First-principles data

compound, symmetry, case, lab value, functional, remark, result
Sn3Ge5, "P-43m, No. 215", "substitutional C on the Sn site, with 8.33% carbon", -, r²SCAN, -, unit-cell parameter a 5.920 Å; average distance from the dopant site to its 4 nearest neighbors 2.101 Å; atomic volume change ΔΩ/Ω_0 -4.879 %
FeCo4, "P-6m2, No. 187", "substitutional Pd on the Co site (site 1 of 5), with 4.17% palladium", -, GGA-PBEsol, -, density of states within about 0.4 eV of the Fermi energy 1.274 states/eV per atom; spin polarisation in the vicinity of the Fermi level -23.11 %; net spin magnetic moment per cell 49.18 Bohr magnetons; maximum atom-resolved spin moment 2.229 Bohr magnetons
wurtz-stannite Ag2CdSiS4, -, -, "band gap 2.56 eV (powder, diffuse reflectance)", r2SCAN+rVV10, -, computed largest energy gap near the Fermi level 1.463 eV; computed electronic gap between occupied and empty levels 1.463 eV
Ta3TeI7, P63mc, "sheet, 1 layer", -, rVV10, doubtful, CBM depth below vacuum 4.62 eV
Ti3Pt2PdZnIn2, "Amm2, No. 38", "neutral interstitial C, supercell of 27 atoms", -, GGA-PBEsol, -, density of states within about 0.4 eV of the Fermi energy 0.609 states/eV per atom
Mg12Zn2AlGa, "P4/mmm, No. 123", -, -, r²SCAN, -, formation energy -0.02 eV atom⁻¹
WSSe, "Pnma, No. 62", "sheet, number of layers: 3", "WSSe (alloy, P63/mmc): optical gap 1.77 eV (1 layer, micro-photoluminescence peak)", HSE06+D3(BJ), -, computed direct band gap 2.060 eV; hole effective mass m_h* harmonically averaged over directions 0.784 m0
CsBiN, "C2/m, No. 12", -, -, GGA-PBEsol, -, bulk elastic modulus 11 GPa
disilicon carbide (Si2C), "I-4m2, No. 119", -, -, WC, -, density of states within about 0.2 eV of the Fermi energy 0.171 states/eV per atom
In2Ga5As2Sb5, Imm2, "neutral As-on-Sb antisite (next to 4 Ga), 28-atom cell, from the pure elements", -, HSE, doubtful: it includes the strain energy of another functional's geometry, E_f -0.17 eV
ScInGaN3, C2, "neutral In-on-Ga antisite (site 2 of 2), 36-atom cell, from the pure elements", -, r²SCAN, -, E_f 0.53 eV
Nb2Mo3S7Se3, "Cm, No. 8", "neutral Nb-on-Mo antisite defect (next to 3 S and 3 Se), supercell of 45 atoms", -, r2SCAN+D3(BJ), "doubtful: the average over energy may be far from the value at the Fermi level itself, and can even change the other way", density of states within about 0.4 eV of the Fermi energy 0.324 states/eV per atom
La2YNi2B2N3, "I4/mmm, No. 139", -, -, HSE, doubtful: it includes the strain energy of another functional's geometry, formation energy -1.08 eV atom⁻¹
wolframite-type scandium tantalate, -, "substitutional In on the Ta site, substituted fraction x = 1/8", -, r2SCAN+rVV10, -, net spin magnetic moment per cell 2 Bohr magnetons; maximum atom-resolved spin moment 0.743 Bohr magnetons
enargite-type copper selenophosphate, -, "substitutional Si on the P site, substituted fraction x = 1/4", -, GGA-PBEsol, -, substitution energy -1.17 eV
YNbN2O, "Pmc21, No. 26", -, -, HSE, doubtful, hole effective mass m_h* harmonically averaged over directions 0.885 m0
CaPd12, "P6/mmm, No. 191", "substitutional Ni on the Pd site (10-fold site), substituted fraction x = 1/36", -, GAM, -, density of states within about 0.4 eV of the Fermi energy 1.465 states/eV per atom; spin polarisation in the vicinity of the Fermi level -14.77 %; maximum atom-resolved spin moment 0.968 Bohr magnetons
UNi4In, F-43m, "Pb substituting for In, 1 in 4", -, GGA-PBEsol, -, unit-cell parameter a 6.946 Å; average distance from the dopant site to its 16 nearest neighbors 2.937 Å; atomic volume change ΔΩ/Ω_0 1.039 %
As2OSeS, C2/m, -, -, HSE06+D3, doubtful: the cell and its end members may not have kept one structure, As2OS2–As2OSe2 mixing energy (C2/m endmembers as reference) -3.955 meV atom⁻¹
Y2Sc3, I4/mmm, "(110) surface, 9.5 Å film", -, GGA-PBEsol, -, workfunction 2.88 eV
MnFe4Ni, Amm2, -, -, HSE, -, computed E_g 0.00 eV
Hf3TaRh2(110), "P4/mmm, No. 123", 4.6 Å thick layer, -, r²SCAN, -, workfunction 3.98 eV
AuCuIn, -, "(001) film, ~14 Å thick, indexed on the ordered crystal's axes, outermost In replaced by Sn", -, PBEsol+D3(BJ), doubtful, workfunction 4.45 eV
TiRhCuSn, F-43m, "(110) surface, 4.4 Å film", -, PET-OMat-S (machine-learned potential), -, surface energy γ 1.24 J/m²
V2Ir9Cu, "P4/mmm, No. 123", "neutral vanadium-on-Cu antisite defect, 48-atom supercell, referenced to the pure elements", -, r²SCAN, -, E_f -2.62 eV
SrCa2MgAu4, R-3m, "In substituting for Mg, 1 in 4", -, r2SCAN+SOC, -, density of states within about 0.4 eV of the Fermi energy 0.456 states/eV per atom
Nb5Te, "C2/m, No. 12", "substitutional I on the Te site, substituted fraction x = 1/4", -, HSE03, -, density of states within about 0.4 eV of the Fermi energy 0.594 states/eV per atom
VNbO4, "C2/c, No. 15", -, -, HSE12, -, net magnetization 0.33 μ_B/atom
scheelite-type CaMoO4, I41/a, -, "formation enthalpy -1546 kJ/mol (298 K, Kubaschewski's thermochemical tables)", WC, doubtful: it includes the strain energy of another functional's geometry, formation energy -2.60 eV atom⁻¹
Pb4S2SeTe, P4mm, -, -, TASK, -, computed E_g 1.21 eV
SrAgBi, R-3m, "(11-20) surface, 7.5 Å film", -, GGA-PBEsol, -, workfunction 3.74 eV
TaMo3Se6Te2, "P1, No. 1", "neutral Mo self-interstitial, supercell of 24 atoms", -, r2SCAN+rVV10, "doubtful: the cells may differ in a second way, such as a distortion that only some of them made, so their differences needn't come from the stated change", largest host-atom relaxation distance 1.113 Å